DFT results

Hf15SnO32 (Im-3m, no. 229) / r²SCAN / computed VBM–CBM gap: 3.24 eV
Ca32Ti7MoN32 (P1, no. 1) / GGA-PBEsol / V/N: 15.4 Å³ per atom
La12Ag3CuGe4S28 (P3, no. 143), (11-22)-oriented surface / r²SCAN / surface energy σ: 0.70 J m-2
MgZn2P2 (P-3m1, no. 164) / r2SCAN+rVV10 / magnetization M: 0.00 μB per atom
zirconium tungstate (C2/m, no. 12) / optB86b-vdW / V/N: 14.8 Å³ per atom; vs expt.: ZrW2O8 (P213): volume = 17.44 Å³/atom (diffraction)
Ca2AlO3Cl (P4/nmm) / r²SCAN / density: 3.28 g/cm3 / decomposition energy ΔEd (compound minus competing phases): 9 meV/atom / E_coh per atom: 5.70 eV/atom
Ni5Ge (Cmme, no. 67) / r²SCAN / max. atomic moment: 0.62 μ_B / spontaneous magnetization: 0.00 T / Fermi-level spin polarization magnitude: 0.00 % / ferromagnetic stabilization energy relative to the lowest competing magnetic order: -4 meV per magnetic atom
Er2Ni5B4 (C2/m) / r²SCAN / density: 8.77 g/cm3 / decomposition energy ΔEd (compound minus competing phases): 32 meV/atom / DOS(EF): 0.43 per eV per atom